First-principles data

Task: estimate the rev-vdW-DF2 result for rhombohedral GeBi₂Te₄ (No. 166) (+2% biaxial strain in the (0001) plane, other dimensions held).
Answer: hole effective mass mh* harmonically averaged over directions 0.124 m_e

Q: What does PBE+D3(BJ) give for orthorhombic AlB₄P₅ (No. 42) (remark: doubtful: the gap is so narrow that the bands may be inverted)?
A: The hole effective mass mh* harmonically averaged over directions is 0.577 m_e.

Task: estimate the PBE+D3(BJ) result for trigonal Sn₃HfS₇Se (No. 156).
Answer: hole effective mass mh* harmonically averaged over directions 0.518 m_e

Q: What does GLLB-SC give for Na2Hf3Cl8 (R3m) (+4.5% biaxial strain in the (11-20) plane) (remark: doubtful)?
A: The hole effective mass mh* harmonically averaged over directions is 2.247 m_e.

Task: estimate the PBE result for tetragonal HfTiSr₂O₆ (No. 87) (remark: doubtful).
Answer: hole effective mass mh* harmonically averaged over directions 1.854 m_e

Q: What does optB88-vdW give for monoclinic Mo₄SeTe₇ (No. 6)?
A: The hole effective mass mh* harmonically averaged over directions is 1.366 m_e.

Q: What does optB88-vdW give for NaCl-type sodium bromide?
A: The hole effective mass mh* harmonically averaged over directions is 1.003 m_e, the isotropic shear modulus μ (Hill approximation) is 13.04 GPa, the isotropic Young's modulus in the Voigt–Reuss–Hill (VRH) scheme is 32.82 GPa, the C11 is 48.62 GPa and the C12 is 9.57 GPa.
In experiments on it, the shear modulus is 11.6 GPa, the Young's modulus is 28 GPa (cubic, 293 K, polycrystal average from single-crystal data), the C11 is 39.7 GPa (NaCl type, single crystal, 298 K) and the C12 is 10.01 GPa (300 K).

Q: What does PBEsol give for GaScO3 (C2/m) (remark: doubtful)?
A: The hole effective mass mh* harmonically averaged over directions is 1.401 m_e.

Task: estimate the PBEsol result for KNaGa2O4 (P1) (remark: doubtful).
Answer: hole effective mass mh* harmonically averaged over directions 1.876 m_e

Task: estimate the PBEsol result for cubic perovskite BTO (remark: doubtful).
Answer: hole effective mass mh* harmonically averaged over directions 1.097 m_e

Q: What does PBEsol give for PbGeTi2O6 (P4/mmm) (on the lattice of PbGeHf2O6) (remark: doubtful)?
A: The hole effective mass mh* harmonically averaged over directions is 1.136 m_e.

Task: estimate the RPBE result for tetragonal Hf₂SrBaO₆ (No. 123) (-0.8% biaxial strain in the (110) plane) (remark: doubtful).
Answer: hole effective mass mh* harmonically averaged over directions 1.344 m_e

Task: estimate the r2SCAN result for tetragonal Ge₃HfSn₂O₉ (No. 99).
Answer: hole effective mass mh* harmonically averaged over directions 1.469 m_e

Q: What does mBJ give for ilmenite-type magnesium metatitanate (remark: doubtful)?
A: The hole effective mass mh* harmonically averaged over directions is 3.064 m_e.

Q: What does PBE give for tetragonal Zr₃HfO₈ (No. 115) (-0.8% biaxial strain in the (001) plane)?
A: The hole effective mass mh* harmonically averaged over directions is 1.243 m_e, the strain energy Es is 2.537 meV atom⁻¹ and the average in-plane stress (tensile positive) is -4.509 GPa.

Task: estimate the PBE result for 4H-zinc sulphide (No. 186).
Answer: hole effective mass mh* harmonically averaged over directions 0.399 m_e
As measured, ZnS (phase not stated) has a hole mass of 0.59 m_e.

Task: estimate the PBE+D3(BJ) result for β-tridymite silicon dioxide (No. 194) (-1% biaxial strain in the (11-20) plane) (remark: doubtful).
Answer: hole effective mass mh* harmonically averaged over directions 1.440 m_e

Q: What does RPBE give for tetragonal magnesium tantalate (MgTa₂O₆) (No. 113)?
A: The hole effective mass mh* harmonically averaged over directions is 2.197 m_e.

Q: What does GLLB-SC give for orthorhombic Mo₃WSe₈ (No. 25) (-1.5% biaxial strain in the (010) plane)?
A: The hole effective mass mh* harmonically averaged over directions is 1.110 m_e.

Q: What does revPBE give for tetragonal SnHfO₄ (No. 115)?
A: The hole effective mass mh* harmonically averaged over directions is 1.865 m_e.

Task: estimate the rev-vdW-DF2 result for cubic sodium molybdate (Na₂MoO₄) (No. 227) (+1% uniaxial strain along [001], other dimensions held).
Answer: hole effective mass mh* harmonically averaged over directions 5.589 m_e

Task: estimate the optB88-vdW result for triclinic TaYBr₇Cl (No. 1) (-2.4% biaxial strain in the (100) plane) (remark: doubtful).
Answer: hole effective mass mh* harmonically averaged over directions 2.197 m_e

Q: What does SCAN give for chalcopyrite MgSiN2 (I-42d) (-1% uniaxial strain along [001]) (remark: doubtful: the differences between the cells may be largely numerical noise or rounding)?
A: The hole effective mass mh* harmonically averaged over directions is 1.443 m_e.

Task: estimate the r2SCAN result for orthorhombic Ti₃SrBa₂O₉ (No. 38) (remark: doubtful).
Answer: hole effective mass mh* harmonically averaged over directions 1.403 m_e

Q: What does PBE+D3(BJ) give for monoclinic Sn₂S₃Se (No. 8)?
A: The hole effective mass mh* harmonically averaged over directions is 0.905 m_e.

Task: estimate the PBEsol result for rhombohedral NbTaK₂O₆ (No. 160) (at 4 GPa) (remark: doubtful).
Answer: hole effective mass mh* harmonically averaged over directions 1.432 m_e

Task: estimate the r2SCAN result for InAl2As2Sb (Imm2) (-2% uniaxial strain along [001]).
Answer: hole effective mass mh* harmonically averaged over directions 0.183 m_e, strain energy Es 1.977 meV atom⁻¹ and uniaxial stress (+ tensile, − compressive) -1.153 GPa

Q: What does rev-vdW-DF2 give for trigonal MoWS₃Se (No. 156)?
A: The hole effective mass mh* harmonically averaged over directions is 0.711 m_e.

Q: What does PBE give for monoclinic H₂NiSO₅ (No. 15) (+2% uniaxial strain along [001], other dimensions held) (remark: doubtful)?
A: The hole effective mass mh* harmonically averaged over directions is 4.629 m_e.

Task: estimate the LDA result for orthorhombic MoW₃S₆Se₂ (No. 44) (+2% biaxial strain in the (010) plane).
Answer: hole effective mass mh* harmonically averaged over directions 0.644 m_e, strain energy Es 12.59 meV atom⁻¹ and average in-plane stress (tensile positive) 5.528 GPa

Task: estimate the r2SCAN result for AlB3N4 (Imm2) (at 2 GPa) (remark: doubtful).
Answer: hole effective mass mh* harmonically averaged over directions 1.143 m_e

Q: What does RPBE give for GeSe2 (I-42d) (remark: doubtful)?
A: The hole effective mass mh* harmonically averaged over directions is 0.548 m_e.